First-principles data

crystal  space group  case  theory  remark  result  measured
Y10PN  P2/m  +1% biaxial strain in the (001) plane  DFT (PBEsol)  -  min. optical phonon freq. at Γ (imag. as negative) 34.04 cm⁻¹  -
Ag<sub>4</sub>PtPd<sub>4</sub>  I4/mmm  ε_[001] = -1%, uniaxial  r2SCAN meta-GGA  without LO-TO splitting  highest phonon wavenumber at q = 0 (without LO–TO splitting) 176 cm⁻¹  -
Zn<sub>3</sub>NiIr<sub>2</sub>Ti<sub>3</sub>  P-62m  -  DFT (PBEsol)  -  Voigt–Reuss–Hill shear modulus 59.46 GPa; E<sub>Hill</sub> 160.3 GPa; c<sub>11</sub> 267.9 GPa; c<sub>12</sub> 155.4 GPa; c<sub>13</sub> 130.6 GPa; c<sub>33</sub> 224.8 GPa  -
Ti<sub>3</sub>N  R-3c  -  MACE-MPA-0 (machine-learned potential)  -  mean atomic volume 13.8 Å³ per atom  -
CuCs<sub>3</sub>F<sub>6</sub>  P-1  under 4 GPa  DFT (PBEsol)  -  largest local magnetic moment (spin contribution) 1.116 μB  -
GeAs<sub>2</sub>Te<sub>4</sub>  R-3m  -  r2SCAN+rVV10  -  unit-cell edge length a 4.083 Å; cell parameter along the c axis 40.42 Å; theoretical density 6.258 g/cc; mean nearest-neighbour (NN) spacing 2.869 Å  a = 4.083, c = 40.38 Å (trigonal), density 6.26 g/cm³ (trigonal, X-ray density)
Au<sub>2</sub>Nb<sub>3</sub>  I4/mmm  (001) plane strained biaxially by +2.4%  DFT (PBEsol)  -  mean atomic volume 17.7 Å³ per atom  unstrained Au2Nb3 (I4/mmm): volume 17.34 Å³/atom (diffraction)
Os<sub>3</sub>Ta  Pm-3m  -  PET-OMat-S (machine-learned potential)  -  mean atomic volume 15.2 Å³ per atom  -
Hf<sub>2</sub>TiS<sub>2</sub>Se<sub>4</sub>  C2  -  HSE06 hybrid DFT  -  theoretical lowest direct band-gap energy E<sub>dir</sub> 1.559 eV; harmonic average of the effective mass of holes over crystal directions 0.272 m_0  -
SnBeGe<sub>2</sub>P<sub>4</sub>  I-4  -  r2SCAN meta-GGA  -  formation energy per atom 0.03 eV atom⁻¹  -
BeHF  I2<sub>1</sub>2<sub>1</sub>2<sub>1</sub>  -3% equibiaxial strain in (100), other strain components zero  DFT (PBEsol)  without LO-TO splitting  highest phonon wavenumber at q = 0 (without LO–TO splitting) 2002 cm⁻¹  -
Al<sub>6</sub>PdSc<sub>2</sub>  P-3m1  -  DFT-LDA  -  density of electronic states g(E) within roughly 0.2 eV on either side of the Fermi level 0.497 states/eV per atom  -
Zr<sub>4</sub>GeSi  I422  -4.5% equibiaxial strain in (100), other strain components zero  MACE-MPA-0 (machine-learned potential)  -  min. optical phonon freq. at Γ (imag. as negative) 124.0 cm⁻¹  -
GaPdNb  I4mm  -  AM05  -  density of electronic states g(E) within roughly 0.2 eV on either side of the Fermi level 0.387 states/eV per atom; mean Fermi velocity ⟨v<sub>F</sub>⟩ 5.057 10⁵ m/s  -
LuTi2Ga4  I4/mmm  +1.2% uniaxial strain along [001]  HSE06 hybrid DFT  -  mean atomic volume 17.4 Å³ per atom  -
InScY<sub>2</sub>N<sub>4</sub>  Pmm2  -  DFT (PBEsol)  -  formation energy per atom -1.39 eV atom⁻¹  -
ZnCd<sub>3</sub>RbPAs<sub>2</sub>  Pmm2  -  DFT (PBEsol)  without LO-TO splitting  highest phonon wavenumber at q = 0 (without LO–TO splitting) 253 cm⁻¹  -
Ga<sub>2</sub>Tl<sub>2</sub>S<sub>3</sub>Te  P3m1  under 0.5 GPa  HSE06+D3(BJ)  -  mean atomic volume 25.1 Å³ per atom  -
ZnRu<sub>3</sub>Ge<sub>2</sub>  P4/mmm  -  MACE-MPA-0 (machine-learned potential)  -  mean atomic volume 13.8 Å³ per atom  -
Ga<sub>2</sub>In<sub>3</sub>Sb<sub>5</sub>  I-4m2  -  PET-OMAD-S (machine-learned potential)  without LO-TO splitting  highest phonon wavenumber at q = 0 (without LO–TO splitting) 205 cm⁻¹  -
NbTa<sub>2</sub>HfC<sub>4</sub>  Pmmm  -  r2SCAN meta-GGA  -  formation energy per atom -0.85 eV atom⁻¹  -
CdMgO<sub>2</sub>  I-42d  -  HSE06 hybrid DFT  -  theoretical band gap E<sub>g</sub> 2.67 eV  -
Zn2PdNi  P4/mmm  -  HSE06 hybrid DFT  doubtful  density of electronic states g(E) within roughly 0.2 eV on either side of the Fermi level 0.176 states/eV per atom; mean Fermi velocity ⟨v<sub>F</sub>⟩ 8.161 10⁵ m/s  -
Ge<sub>2</sub>SSe<sub>3</sub>  Cm  -3.6% equibiaxial strain in (001), other strain components zero  HSE06+D3(BJ)  -  min. optical phonon freq. at Γ (imag. as negative) 75.34 cm⁻¹  -
Bi<sub>2</sub>Ru<sub>3</sub>Ti<sub>2</sub>  R3m  -  DFT (PBEsol)  -  incompressibility 173 GPa  -
KRbRuO2Cl4  I-4m2  -  M06-2X  -  theoretical band gap E<sub>g</sub> 6.07 eV  -
HgCd<sub>2</sub>Mg<sub>2</sub>Te<sub>5</sub>  R3m  under 4.5 GPa  DFT-LDA  -  mean atomic volume 30.2 Å³ per atom  -
La4Se3SF4  Fmm2  -  r2SCAN meta-GGA  -  mean atomic volume 21.0 Å³ per atom  -
Zn<sub>3</sub>CdMgSe<sub>5</sub>  R3m  -  PET-MAD-S 1.6 (machine-learned potential)  -  c<sub>44</sub> 18.78 GPa; Voigt-Reuss-Hill Poisson ratio ν<sub>VRH</sub> 0.316; v<sub>L</sub> (polycrystal) 4.150 km s⁻¹; transverse acoustic velocity v<sub>T</sub> in polycrystalline form 2.152 km s⁻¹; Debye temperature from elastic constants 246.6 K  -
Nb  Fd-3m  -  TPSS  -  density of electronic states g(E) within roughly 0.2 eV on either side of the Fermi level 1.017 states/eV per atom  -
GaHg<sub>2</sub>CuTe<sub>3</sub>S  Cm  -  r2SCAN meta-GGA  doubtful: the gap is so narrow that the bands may be crossed or inverted  theoretical band gap E<sub>g</sub> 0.07 eV  -
3R-MoS<sub>2</sub>  -  under 4 GPa  rev-vdW-DF2  -  change in cell volume -6.689 %  -